Calculated properties

SCAN gives ordered ScIn0.5Ga0.5O3 (Cm, No. 8) (remark: doubtful) a harmonic average of the effective mass of holes over crystal directions of 1.472 m_e.

PBE+D3(BJ) predicts that CdSn3Zn2O6 (P4mm) (remark: doubtful: the gap is so narrow that the bands may be inverted) has a harmonic average of the effective mass of holes over crystal directions of 0.826 m_e.

DFT-PBE gives Ga3AlN4 (Pm) (-2.25% biaxial strain in the (001) plane, other dimensions held) a harmonic average of the effective mass of holes over crystal directions of 0.569 m_e, an energy relative to the unstrained structure of 16.69 meV atom⁻¹ and a mean in-plane stress σ_∥ (positive = tensile) of -10.68 GPa.

revTPSS predicts that ordered CdAl1.5Ga0.5S4 (C2, No. 5) (remark: doubtful) has a harmonic average of the effective mass of holes over crystal directions of 1.198 m_e.

GLLB-SC predicts that ordered Ba0.5Sr0.5TiO3 (Fm-3m, No. 225) (remark: doubtful) has a harmonic average of the effective mass of holes over crystal directions of 1.374 m_e.

DFT-PBE predicts that YSc2In2N5 (R3m) (+1.5% biaxial strain in the (0001) plane) has a harmonic average of the effective mass of holes over crystal directions of 0.588 m_e, an energy relative to the unstrained structure of 6.627 meV atom⁻¹ and a mean in-plane stress σ_∥ (positive = tensile) of 5.594 GPa.

revPBE predicts that KBiTi2O6 (Fm-3m) (at 8 GPa) (remark: doubtful) has a harmonic average of the effective mass of holes over crystal directions of 1.340 m_e.

Measurements on CaMg2Bi2 (P-3m1) find a hole mass of 0.46 m_e (single crystal, density-of-states mass from room-temperature Seebeck and Hall data). DFT-PBEsol gives CaMg2Bi2 (P-3m1) a harmonic average of the effective mass of holes over crystal directions of 0.093 m_e.

WC gives spinel MnGa2O4 (remark: not the ground state; doubtful) a harmonic average of the effective mass of holes over crystal directions of 0.762 m_e.

vdW-DF-cx gives ordered Ba0.5Ca0.5TiO3 (Fm-3m, No. 225) (under biaxial strain of +1.5% in the (111) plane) (remark: doubtful: the result may have an error that comes from the set-up or the analysis) a harmonic average of the effective mass of holes over crystal directions of 1.251 m_e.

BLYP predicts that potassium copper oxide (KCu3O2) (R-3m, No. 166) (at a pressure of 2.5 GPa) has a harmonic average of the effective mass of holes over crystal directions of 3.163 m_e.

DFT-PBEsol gives CuPt-ordered In0.5Ga0.5P (R3m, No. 160) (+1.5% [0001] uniaxial strain, lateral dimensions fixed) a harmonic average of the effective mass of holes over crystal directions of 0.147 m_e, an energy relative to the unstrained structure of 2.190 meV atom⁻¹ and an applied uniaxial stress (σ > 0 for tension) of 2.177 GPa.

PBEsol+D3(BJ) gives GeC (P3m1, No. 156) (under biaxial strain of -3% in the (0001) plane) a harmonic average of the effective mass of holes over crystal directions of 0.470 m_e, an energy relative to the unstrained structure of 36.20 meV atom⁻¹ and a mean in-plane stress σ_∥ (positive = tensile) of -17.08 GPa.

DFT (r2SCAN) gives GaAl3N4 (P-43m) (+5.4% shear strain between [001] and [110]) a harmonic average of the effective mass of holes over crystal directions of 0.683 m_e, an energy relative to the unstrained structure of 18.05 meV atom⁻¹ and a shear stress of 10.07 GPa.

optB88-vdW gives aluminum nitride (AlN) (P63/mmc, No. 194) a harmonic average of the effective mass of holes over crystal directions of 1.911 m_e.

DFT-PBE gives La3Y3TaNbSe14 (P1, No. 1) (remark: doubtful) a harmonic average of the effective mass of holes over crystal directions of 0.490 m_e.

vdW-DF-cx predicts that zinc thallium gallium oxide (ZnTlGaO4) (R3m, No. 160) (uniaxial [11-20] strain of +2%) (remark: doubtful: the gap is so narrow that the bands may be inverted) has a harmonic average of the effective mass of holes over crystal directions of 1.950 m_e.

DFT-PBE gives rhombohedral BiFeO3 (R3c) (+1% biaxial strain in the (0001) plane) (remark: doubtful) a harmonic average of the effective mass of holes over crystal directions of 3.522 m_e.

DFT-PBEsol predicts that Mn2AlTaO6 (Fm-3m) (remark: not the ground state) has a harmonic average of the effective mass of holes over crystal directions of 1.479 m_e and a highest spin moment of any atom of 4.538 μ_B.

DFT (r2SCAN) predicts that magnesium cadmium zinc telluride (MgCd4ZnTe6) (Cm, No. 8) (+1% (001) biaxial strain, out-of-plane dimension fixed) has a harmonic average of the effective mass of holes over crystal directions of 0.253 m_e.

r2SCAN+rVV10 predicts that ordered In0.25Ga0.75Se0.75S0.25 (P3m1, No. 156) (+1.5% [0001] uniaxial strain, lateral dimensions fixed) has a harmonic average of the effective mass of holes over crystal directions of 0.364 m_e.

DFT (LDA) gives TiSi2GeO8 (P-1) (on the lattice of SnSi2GeO8) a harmonic average of the effective mass of holes over crystal directions of 1.504 m_e.

DFT-PBE gives magnesium cadmium zinc oxide (MgCd2Zn3O6) (C222, No. 21) (under biaxial strain of -1% in the (010) plane) a harmonic average of the effective mass of holes over crystal directions of 0.362 m_e, an energy relative to the unstrained structure of 0.832 meV atom⁻¹ and a mean in-plane stress σ_∥ (positive = tensile) of -0.834 GPa.

DFT (r2SCAN) predicts that ScGe2TaO6 (Fm-3m, No. 225) (remark: doubtful) has a harmonic average of the effective mass of holes over crystal directions of 1.582 m_e.

DFT-PBEsol gives SnSi7C8 (R3m) a harmonic average of the effective mass of holes over crystal directions of 0.612 m_e.

DFT-PBEsol gives ordered Ga1.5Al0.5O3 (Cm, No. 8) a harmonic average of the effective mass of holes over crystal directions of 3.986 m_e.

vdW-DF2 gives ordered Sn0.75Si0.25O2 (R-3, No. 148) (under biaxial strain of +0.8% in the (0001) plane) a harmonic average of the effective mass of holes over crystal directions of 2.429 m_e.

RPBE+D3+U gives ordered Mg0.5Cd0.25Zn0.25S (P4mm, No. 99) a harmonic average of the effective mass of holes over crystal directions of 0.473 m_e.

r2SCAN+rVV10 predicts that ordered Sr0.5Ca0.5ZrO3 (Imm2, No. 44) (remark: doubtful) has a harmonic average of the effective mass of holes over crystal directions of 2.178 m_e.

GFN1-xTB (tight binding) gives SnSi6C7 (R3m, No. 160) (under biaxial strain of +1% in the (0001) plane) a harmonic average of the effective mass of holes over crystal directions of 1.075 m_e.

DFT-PBEsol predicts that SrPbHfTiO6 (Pmmm, No. 47) (+3% (001) biaxial strain, out-of-plane dimension fixed) has a harmonic average of the effective mass of holes over crystal directions of 0.502 m_e, an energy relative to the unstrained structure of 27.45 meV atom⁻¹ and a mean in-plane stress σ_∥ (positive = tensile) of 10.98 GPa.

LDA+U gives BaZr2O5 (C2/m) a harmonic average of the effective mass of holes over crystal directions of 3.518 m_e.